| Compound | Space group | Case | Method | Remark | Result | experiment |
|---|---|---|---|---|---|---|
| ordered Sc0.6In0.4N | No. 12 | - | GGA-PBE | doubtful | hole eff. mass (directional harmonic avg.) 0.780 m_e | - |
| ScGeBiTe4 | No. 160 | nanosheet, layer number N = 1 | DFT-LDA | - | hole eff. mass (directional harmonic avg.) 0.364 m_e | - |
| Ba2SrHfTi2O9 | P3m1 | - | GGA-PBE | doubtful | hole eff. mass (directional harmonic avg.) 1.249 m_e | - |
| ordered SnS1.5Se0.5 | No. 8 | nanosheet, 3L | PBE+D3(BJ) | doubtful | hole eff. mass (directional harmonic avg.) 0.472 m_e | - |
| Ge2SiCN4O2 | P1 | - | GGA-PBE | - | hole eff. mass (directional harmonic avg.) 1.552 m_e | - |
| InGaAl4P6 | No. 156 | - | DFT-LDA | - | hole eff. mass (directional harmonic avg.) 0.360 m_e; Hill-averaged shear modulus GH 46.87 GPa; Hill-averaged Young's modulus 118.9 GPa; elastic stiffness coefficient c11 156.3 GPa; elastic stiffness coefficient c12 54.07 GPa; elastic stiffness coefficient c13 44.64 GPa | - |
| ordered In0.25Ga0.75Te0.5Se0.25S0.25 | No. 8 | - | r2SCAN+D3(BJ) | - | hole eff. mass (directional harmonic avg.) 0.366 m_e; mixing energy relative to In4Te2SeS and Ga4Te2SeS in the Cm structure 41.20 meV per atom | - |
| ordered In0.5Ga0.5Se | No. 164 | - | r2SCAN+D3(BJ)+SOC | - | hole eff. mass (directional harmonic avg.) 0.215 m_e | - |
| GaAl5As5P | No. 25 | - | GGA-PBE | - | hole eff. mass (directional harmonic avg.) 0.346 m_e; Hill-averaged shear modulus GH 41.24 GPa; Hill-averaged Young's modulus 103.1 GPa; maximum phonon frequency at Γ (simulation cell) 409.3 1/cm; mixing energy relative to GaAl5As6 and GaAl5P6 in the Pmm2 structure 1.888 meV per atom; polycrystalline Poisson's ratio ν (Hill average) 0.250 | - |
| Bi2TaNbO8 | Pm | - | DFT-LDA | - | hole eff. mass (directional harmonic avg.) 1.609 m_e | - |
| SnGeSi4O12 | No. 5 | - | r²SCAN | doubtful | hole eff. mass (directional harmonic avg.) 3.158 m_e | - |
| Mg3SnPb2S3Se3 | No. 8 | - | GGA-PBE | - | hole eff. mass (directional harmonic avg.) 0.286 m_e; mixing energy relative to MgPbSSe and MgSnSSe in the R3m structure 0.284 meV per atom | - |
| TlPbI3 | No. 63 | - | r²SCAN | doubtful | hole eff. mass (directional harmonic avg.) 0.759 m_e | - |
| Ag3TaS2Te2 | No. 35 | - | DFT-LDA | - | hole eff. mass (directional harmonic avg.) 0.423 m_e | - |
| Cs4LiAgV2O8 | No. 8 | - | GGA-PBE | doubtful | hole eff. mass (directional harmonic avg.) 7.303 m_e | - |
| MgSnSiO5 | No. 38 | - | r²SCAN | doubtful | hole eff. mass (directional harmonic avg.) 2.703 m_e | - |
| GeSb2Se4 | No. 160 | - | LAK | - | hole eff. mass (directional harmonic avg.) 0.617 m_e | - |
| 3R-WS2 | - | - | vdW-DF | - | hole eff. mass (directional harmonic avg.) 0.784 m_e | WS2 (single layer, P63/mmc): hole mass 0.4 m_e (monolayer, film, 110 K, ARPES) |
| ordered In0.5Ga0.5AlO3 | No. 8 | - | LAK | - | hole eff. mass (directional harmonic avg.) 2.901 m_e | - |
| ordered BiSbSe1.5S0.5Te | No. 6 | - | PBE+D3 | doubtful | hole eff. mass (directional harmonic avg.) 0.167 m_e | - |
| MgZn4S3O2 | No. 44 | - | r²SCAN | - | hole eff. mass (directional harmonic avg.) 0.545 m_e; maximum phonon frequency at Γ (simulation cell) 539.0 1/cm; mixing energy relative to MgZn4O5 and MgZn4S5 in the Imm2 structure 67.85 meV per atom | - |
| Al3PAs2 | No. 119 | - | r2SCAN+D3(BJ) | - | hole eff. mass (directional harmonic avg.) 0.299 m_e | - |
| GeBi2Te4 | R3m | - | r2SCAN+rVV10 | - | hole eff. mass (directional harmonic avg.) 0.394 m_e | - |
| HfZrTiS6 | R3 | sheet, 1 layer | PBE+D3(BJ) | - | hole eff. mass (directional harmonic avg.) 0.218 m_e | - |